Calculated properties

At the PET-OMat-S (machine-learned potential) level, CoNi3Si8 (Pm-3m) shows a volume of 13.1 Å³ per atom.

At the DFT (PBEsol) level, Hg1 Pb1 Se2 (R-3m) (under an applied pressure of 1 GPa) shows a volume of 25.1 Å³ per atom.

At the DFT (PBEsol) level, Y2InGaO6 (P-6m2) shows a volume of 13.2 Å³ per atom.

According to DFT-LDA, InGa3Te4 (P3m1) has a volume of 29.9 Å³ per atom.

According to DFT (PBE), B1 LaS (under an applied pressure of 1 GPa) has a volume of 25.1 Å³ per atom. When LaS (Fm-3m) at ambient pressure is measured, the volume is 24.24 Å³/atom (diffraction).

According to PBE+D3(BJ), S2 Se1 (C2) (C2 chemical order, 67% hetero-pairs) has a volume of 23.7 Å³ per atom.

At the PET-OMat-S+D3(BJ) (machine-learned potential) level, In2B3N4P (Imm2) shows a volume of 10.4 Å³ per atom.

According to r2SCAN meta-GGA, B1 In5 N6 (P3m1) has a volume of 14.2 Å³ per atom.

At the r2SCAN meta-GGA level, As2 Ca2 O1 Sr2 (Cmm2) (-2% (100) biaxial strain) shows a volume of 24.5 Å³ per atom.

At the DFT (PBEsol) level, SnGe2Te3 (P-3m1) (-2% biaxial strain in the (0001) plane) shows a volume of 26.7 Å³ per atom.

According to revPBE, B2 MgAu has a volume of 18.5 Å³ per atom. When it is measured, the volume is 17.31 Å³/atom (diffraction).

At the PET-OMat-S (machine-learned potential) level, ordered Ba0.5Sr0.5MoO3 (P4/mmm) (-2.4% (001) biaxial strain) shows a volume of 13.5 Å³ per atom.